Simulation summary

formula & space group & system & measured & functional & remark & total magnetic moment per atom [μB per atom] \\
\hline
HfZr2VN4 & Cm & +1.5% uniaxial strain along [100], other dimensions held & - & HISS & - & 0.00 \\
rhombohedral cesium hexafluoroosmate(V) (CsOsF$_{6}$) & R$\bar{3}$m & - & - & r²SCAN+SOC & - & 0.36 \\
monoclinic CrCsSb$_{2}$S$_{7}$ & C2 & spins up-up-down & - & HSE06 hybrid DFT & - & 0.09 \\
hexagonal Co$_{3}$HoB$_{2}$ & P6/mmm & - & saturation moment per atom 1.627 μB (magnetization at 4.2 K up to 7 T) & HSE06 hybrid DFT & - & 0.86 \\
monoclinic Ta$_{3}$Hf$_{2}$Cr$_{3}$C$_{8}$ & P2/m & +3% uniaxial strain along [001] & - & r2SCAN meta-GGA & doubtful & 0.01 \\
orthorhombic rubidium ferrate (Rb$_{2}$FeO$_{4}$) & Cmcm & spins ferromagnetic & - & PBEsol+U & - & 0.29 \\
rhombohedral MnSn$_{2}$Te$_{4}$ & R$\bar{3}$m & on the lattice of Ge2MnTe4 & - & vdW-DF-cx & - & 0.52 \\
cubic CdNi$_{7}$ & Fm$\bar{3}$m & - & - & r2SCAN meta-GGA & doubtful & 0.54 \\
cubic CoV & Pm$\bar{3}$m & -1.5% uniaxial strain along [111] & - & GGA-PBEsol & - & 0.92 \\
Cs2ReF6 & P-3m1 & +0.75% biaxial strain in the (0001) plane & - & r2SCAN meta-GGA & - & 0.33 \\
CsCl-type nickel(II) oxide & - & - & - & PBEsol+U & not the ground state & 1.00 \\
monoclinic TaCrN$_{2}$ & Cm & - & - & vdW-DF-cx & - & 0.00 \\
monoclinic InIrSr$_{2}$O$_{6}$ & C2/m & - & - & GGA-PBEsol & - & 0.20 \\
rhombohedral digadolinium carbide (Gd$_{2}$C) & R$\bar{3}$m & -3% uniaxial strain along [0001], other dimensions held & unstrained Gd2C (anti-CdCl2-type layered rhombohedral, R-3m): saturation moment per atom 5.2 μB (single crystal, 2 K, vibrating sample magnetometry) & r2SCAN meta-GGA & - & 5.22 \\
Fe2KSe2 & I4/mmm & - & - & HSE06 hybrid DFT & - & 1.40 \\
orthorhombic Al$_{4}$Co$_{5}$Ti$_{3}$ & Pmm2 & - & - & r2SCAN meta-GGA & - & 0.19 \\
Co3Sn2AgIn2 & R3m & on the lattice of Co3Ni2AgIn2 & - & r2SCAN meta-GGA & - & 0.21 \\
cubic HgEu & Pm$\bar{3}$m & - & - & HSE06 hybrid DFT & - & 3.62 \\
rhombohedral VNiLa$_{2}$O$_{6}$ & R$\bar{3}$ & at 4.5 GPa & - & PBEsol+SOC & - & 0.10 \\
tetragonal IrSrBaO$_{4}$ & I4mm & - & - & vdW-DF-C09 & - & 0.03 \\
triclinic V$_{2}$Ti$_{2}$SrO$_{9}$ & P1 & - & - & PBE+U & - & 0.14 \\
L12 Pd$_{3}$Fe & - & at 5 GPa & Pd3Fe (Cu3Au type, Pm-3m) at ambient pressure: saturation moment per atom 1 μB (approximate value) & r²SCAN-L & - & 1.07 \\
hexagonal Al$_{3}$PtTi$_{2}$ & P6$_{3}$/mmc & - & - & r2SCAN meta-GGA & doubtful & 0.44 \\
monoclinic GaCrSe$_{3}$ & P2$_{1}$/m & spins alternating (010) planes & - & DFT-LDA & - & 0.00 \\